CoFe₂ (I4/mmm) / r2SCAN / net magnetic moment μ: 2.48 μB/atom
CoFe₂Ge (Pmmn) / r2SCAN / net magnetic moment μ: 1.75 μB/atom; vs observed: CoFe2Ge (F-43m): saturation moment per atom = 1.35 μB (polycrystal, 5 K, SQUID magnetometry at 5 T)